Bi2SSeTe, atomically thin sheet, -1.5% in-plane biaxial strain by r²SCAN (remark: doubtful) → EA 4.43 eV
In2S3 (space group R-3m) by r²SCAN+D3(BJ) → ρ 4.832 g/cm³, mean NN distance 2.572 angstrom, a-axis lattice constant 3.800 angstrom, unit cell dimension c 26.86 angstrom, S-site bond distance averaged over the first neighbor shell 2.667 angstrom; vs measured: In2S3 (I41/amd): density 4.63 g/cm³
Ba3Ge4O14V2 (space group C2) by PBE+U → magnetization M 0.00 Bohr magnetons per atom
AgW3 (space group P2/m) by r²SCAN → near-Fermi-level density of states (DOS, window half-width ≈ 0.2 eV) 0.623 states/eV per atom, average v_F 3.889 10⁵ m/s
AuGaLuSc (space group F-43m) by r²SCAN → near-Fermi-level density of states (DOS, window half-width ≈ 0.2 eV) 0.488 states/eV per atom, average v_F 4.962 10⁵ m/s
LuBi2O4Cl (space group P4/mmm) by HSE → calculated min. direct gap 2.674 eV
2H-GeSi, (0001) plane strained biaxially by +1% by PET-OMat-S (machine-learned potential) → frequency of the lowest Γ-point optical mode (negative values denote imaginary frequencies) 72.07 1/cm
AsPt2Sb (space group P-6m2) by r²SCAN → average v_F 7.056 10⁵ m/s
HfPd3 (space group R-3m) by PET-OMat-S (machine-learned potential) → mean atomic volume 16.1 Å³/atom; vs measured: HfPd3 (P63/mmc): volume 15.57 Å³/atom (diffraction)
GeSi5 (space group Imm2), strained +2.4% in shear between [100] and [001] by GLLB-SC (remark: doubtful) → average electron effective mass 0.28 mₑ
ClHNa2 (space group R-3m), (10-10) plane strained biaxially by -0.5% by PBEsol+D3(BJ) → mean atomic volume 17.2 Å³/atom
palmierite-type Ba3Nb2O8 (space group R-3m), uniaxially strained by +1.5% along [1-100] by GGA-PBE → calculated energy band gap 4.54 eV